Computed values

compound & space group & functional & remark & formation energy [eV/atom] & measured \\
\hline
cubic LaYRu$_{4}$ & F-43m, cubic & HSE06 & doubtful: it includes the strain energy of another functional's geometry & -0.17 & - \\
monoclinic Cu$_{2}$CaSnSSe$_{3}$ & Cm, monoclinic & AM05 & doubtful: it includes the strain energy of another functional's geometry & -0.63 & - \\
monoclinic TiTa$_{5}$ & C2/m, monoclinic & MACE-MPA-0 (machine-learned potential) & - & 0.04 & - \\
tetragonal Ga$_{2}$Al$_{2}$B$_{3}$P$_{7}$ & I-4m2, tetragonal & r²SCAN & - & -0.33 & - \\
Mn2FeAl & P4/mmm & WC & doubtful: it includes the strain energy of another functional's geometry & -0.09 & - \\
tetragonal Hf$_{2}$Rh & I4/mcm, tetragonal & r²SCAN & - & -0.59 & Hf2Rh (Fd-3m): formation enthalpy -201 kJ/mol, or -0.693 eV per atom (give or take 0.016) \\
tetragonal VCoGa$_{2}$ & P4/mmm, tetragonal & r²SCAN & - & -0.19 & - \\
monoclinic Hf$_{2}$ZrS$_{2}$Se$_{4}$ & C2/m, monoclinic & PET-MAD-S 1.6 (machine-learned potential) & doubtful: it includes the strain energy of another functional's geometry & -1.65 & - \\
VMo & Pm-3m & PBEsol+SOC & - & -0.12 & - \\
tetragonal SrMg$_{2}$InZn & I4mm, tetragonal & r²SCAN & - & -0.27 & - \\
cubic lead hexafluorozirconate (PbZrF$_{6}$) & Fm-3m, cubic & PET-MAD-S 1.6 (machine-learned potential) & - & -3.49 & - \\
tetragonal Sr$_{2}$Mg$_{2}$SiGe & P4mm, tetragonal & PET-OMAD-S (machine-learned potential) & - & -0.50 & - \\
trigonal Cd$_{2}$ZnSeTe$_{2}$ & P3m1, trigonal & PBEsol & - & -0.44 & - \\
trigonal Cd$_{2}$ZnSe$_{2}$Te & P3m1, trigonal & r²SCAN & - & -0.70 & - \\
orthorhombic chromium phosphide (CrP) & Cmcm, orthorhombic & r2SCAN+rVV10 & - & -0.18 & CrP (Pnma): formation enthalpy -124.2 kJ/mol (298.15 K, chemical vapour transport equilibria) \\
tetragonal PbSiGe$_{6}$ & I-4, tetragonal & LDA & doubtful: it includes the strain energy of another functional's geometry & 0.10 & - \\